Calculated properties

Within PET-OMat-S (machine-learned potential), WSi (tungsten silicide) (P-6m2, #187) is found to have a second-order elastic constant C44 of 172.7 GPa, a ν_VRH of 0.339, an isotropic aggregate V_P of 5.186 km s⁻¹, a transverse acoustic velocity v_T in polycrystalline form of 2.560 km s⁻¹ and a Debye temperature from elastic constants of 347.7 K. TiMo3Te8 (P-6m2) was studied in r2SCAN+rVV10, where its V/N equals 26.2 A^3/atom. Zn2SSe (P3m1, #156) was studied in HSE06@PBE, where its theoretical minimum direct band gap equals 2.614 eV. Cu2ZrWO6 (R-3) was studied in PET-MAD-S 1.6 (machine-learned potential), where its lowest ω_opt(Γ) (< 0 if imaginary) equals 84.74 cm⁻¹. Within DFT (PBEsol), MnPt2CoB2 (Cm) (on the lattice of MnFe2CoB2) is found to have a theoretical energy band gap of 0.00 eV. Within vdW-DF, In2GaAlAs4 (Fmm2) is found to have a V/N of 28.2 A^3/atom. Within GW (G0W0@PBEsol), anatase TiO2 (I41/amd) (+1.5% biaxial strain in the (001) plane) is found to have a theoretical energy band gap of 3.51 eV. Experiment gives unstrained TiO2 (anatase, I41/amd) a band gap of 3.2 eV. HfWSe8 (P422) was studied in RPBE, where its V/N equals 24.3 A^3/atom. Within r2SCAN meta-GGA, Mg2Si (Fm-3m) (remark: without LO-TO splitting) is found to have a top zone-centre optical mode of 286 cm⁻¹. Experimentally, it has a highest zone-centre phonon of 267 cm⁻¹ (at 300 K). Within DFT (PBE), InGaAl2N4 (indium gallium aluminum nitride) (I-42m, #121) is found to have a V/N of 12.1 A^3/atom. L12 yttrium trialuminide (Pm-3m, #221) was studied in r2SCAN meta-GGA, where its V/N equals 19.1 A^3/atom. marcasite-type iron diselenide (Pnnm, #58) was studied in DFT (PBE) (remark: doubtful; without LO-TO splitting), where its top zone-centre optical mode equals 309 cm⁻¹. Within DFT (PBEsol), aluminum niobate (P-4m2, #115) is found to have a V/N of 9.7 A^3/atom. Within PET-OMat-S (machine-learned potential), Hf3Ge3N8 (R3) is found to have a G_VRH of 26.51 GPa, a modulus of elasticity (Hill average) of 75.05 GPa, a second-order elastic constant C11 of 177.2 GPa, a second-order elastic constant C12 of 105.2 GPa, a second-order elastic constant C13 of 143.6 GPa and a second-order elastic constant C33 of 255.4 GPa. Within SevenNet-0 (machine-learned potential), Pb3Si (lead silicide) (P-4m2, #115) (remark: doubtful: it relaxed to a cell whose proportions differ from the given one's by over 8%) is found to have a ΔE_f of 0.44 eV per atom. Within SCAN, Pb2HfNbO6 (lead hafnium niobium oxide) (Fm-3m, #225) is found to have a N(E) within ~0.2 eV of E_F of 0.447 states/eV per atom.